Computed values

We ran LDA on ordered In1.5Al0.5O3 [Cm] (at 4 GPa) and found that its calculated band gap is 1.49 eV.

When Al2SbAs [P-4m2] is calculated with HSE06@PBE, the calculated band gap is 1.27 eV.

When Ge2VSbTe5 [P3m1] (-1.6% isotropic strain within the (0001) plane) is calculated with HSE06, the calculated band gap is 0.00 eV.

When ordered Ga0.75Al0.25P0.25As0.75 [Amm2] (uniaxial [010] strain of +1.6%, laterally clamped) is calculated with GLLB-SC, the calculated band gap is 1.18 eV.

We ran HSE06@PBE on MgKSb [P4/nmm] and found that its calculated band gap is 1.95 eV.

When TiPtSi2 [Pmn21] (+3% biaxial strain in the (001) plane) is calculated with PBE, the calculated band gap is 0.00 eV.

We ran HSE06@PBE on ZrGeSi2O8 [Imm2] and found that its calculated band gap is 4.65 eV.

When Cs4HFBr2 [Cmmm] is calculated with PW91, the calculated band gap is 3.18 eV.

We ran PBE0@PBE on ordered Sn0.25Si0.75O2 [Immm] and found that its calculated band gap is 5.98 eV.

When Cu5IrWTi3 [Amm2] (at 6 GPa) is calculated with PBEsol, the calculated band gap is 0.00 eV.

We ran LDA on α-lead difluoride and found that its calculated band gap is 4.17 eV. Measurements on PbF2 (cubic, Fm-3m) find a band gap of 5.0 eV.

We ran GFN1-xTB (tight binding) on boron nitride (BN) [Fmm2] (uniaxial [001] strain of -3%, laterally clamped) and found that its calculated band gap is 3.92 eV. Experimentally, unstrained BN (phase not stated) has a band gap of 6.4 eV (300 K, indirect).

We ran PBEsol on spinel zinc indate (uniaxial [110] strain of +2%) and found that its calculated band gap is 1.19 eV.

We ran TPSS on ordered AsSbSe0.5Te2.5 [Pm] and found that its calculated band gap is 0.34 eV.

We ran HSE06 on HgZnSe2 [P3m1] (+1.6% biaxial strain in the (10-10) plane, other dimensions held) and found that its calculated band gap is 0.63 eV.

When Ge2ZrO6 [Immm] is calculated with HSE06@PBE, the calculated band gap is 2.14 eV.

We ran MS2 on Ni3PtSi4 [Pm] and found that its calculated band gap is 0.00 eV.

We ran RPBE on bismuth oxyselenide (Bi2O2Se) [I4/mmm] and found that its calculated band gap is 0.59 eV.

When trigonal Se [P3221] (-3.6% biaxial strain in the (10-10) plane) is calculated with LDA, the calculated band gap is 0.27 eV. In the lab, unstrained Se (P3121) shows a band gap of 1.86 eV.

We ran PBEsol on AlRbSiO4 [P6_3] and found that its calculated band gap is 4.57 eV.

We ran GW (G0W0 from PBEsol) on WMoS2Se2 [P-6m2] (+1% biaxial strain in the (0001) plane) and found that its calculated band gap is 0.87 eV. Experimentally, WMoS2Se2 (alloy, P63/mmc) has an optical gap of 1.74 eV (nanostructure, UV-Vis absorbance).

When In2Si2O7 [C2/m] (-1% biaxial strain in the (001) plane) is calculated with HSE06@PBE, the calculated band gap is 4.77 eV.

We ran PBE0@PBE on wurtzite indium(III) phosphide [P6_3mc] and found that its calculated band gap is 1.76 eV. In experiments on InP (P63mc), the band gap is 1.42 eV (nanostructure, 300 K, photoluminescence).

When ordered Ge0.5Sn0.5HfC [P3m1] is calculated with SCAN, the calculated band gap is 0.00 eV.